Computed values

1. tetragonal In6AuAgTi8 (I4/mmm): PBEsol near-Fermi-level density of states (DOS, window half-width ≈ 0.4 eV) 0.960 states/eV per atom
2. trigonal Al3Co4Nb2 (P-3m1): PBEsol volume per atom 13 Å3/atom
3. monoclinic C4O2Se4 (P21/c), keeping the C4O2S4 lattice: HSE06+D3 theoretical VBM–CBM gap 3.4 eV
4. weberite-type NbLa3O7 (Pnma), ε_biax = -1.2% in the (100) plane: PBEsol lowest zone-centre optic mode frequency (negative when imaginary) 17.43 cm⁻¹, one-third of the trace of the high-frequency dielectric tensor 5.075, isotropically averaged refractive index n(λ → ∞) 2.253
5. In2Al4N3P3 (P3m1): HSE06 theoretical VBM–CBM gap 0.0 eV
6. tetragonal ZnCu2O4 (I41/a), ε_biax = +1.2% in the (001) plane: PET-MAD-S 1.6 (machine-learned potential) volume per atom 10 Å3/atom
7. tetrataenite (FeNi), applied [100]–[001] shear of +3.38%: LDA net spin moment 1.5 μ_B/atom [measured: unstrained FeNi (alloy, Fm-3m): saturation moment per atom = 1.64 μB (magnetic induction)]
8. tetragonal In3Y6O2 (I4/mmm): r2SCAN volume per atom 25 Å3/atom
9. trigonal CaBa2Se3 (P-3m1), keeping the Ba2CaS3 lattice: r2SCAN ⟨d_NN⟩ 3.060 angstrom, mean Se-site bond distance (CN = 6) 3.097 angstrom
10. rhombohedral Zn4BeSe4Te (R3m): r2SCAN ΔE_f -0.8 eV per atom
11. hexagonal CoB (P63/mmc): PBEsol ρ_calc 7.284 g/cm³, ⟨d_NN⟩ 1.957 angstrom, unit-cell parameter a 3.125 angstrom, lattice parameter c 3.760 angstrom, mean Co-site bond distance (CN = 6) 2.034 angstrom [measured: CoB (orthorhombic, Pnma): density = 7.32 g/cm³]
12. tetragonal NbLaS4 (I41/a): SevenNet-0 (machine-learned potential) (remark: without LO-TO splitting) top zone-centre optical mode 425 cm⁻¹
13. cubic SbS2 (Pa-3): r2SCAN+D3(BJ) ΔE_f -0.1 eV per atom
14. SrIrIn (Pnma): vdW-DF-cx volume per atom 23 Å3/atom
15. Pd7Cd (Fm-3m), -1.2% biaxial strain in the (110) plane: PBEsol near-Fermi-level density of states (DOS, window half-width ≈ 0.2 eV) 1.415 states/eV per atom, strain-induced change in total energy 3.445 meV per atom, average in-plane stress (tensile positive) -3.088 GPa
16. orthorhombic NiSi2 (Pnnm): PBEsol ΔE_f -0.3 eV per atom [measured: NiSi2 (CaF2 type, Fm-3m): formation enthalpy = -20.7 kcal/mol, or -0.299 eV/atom]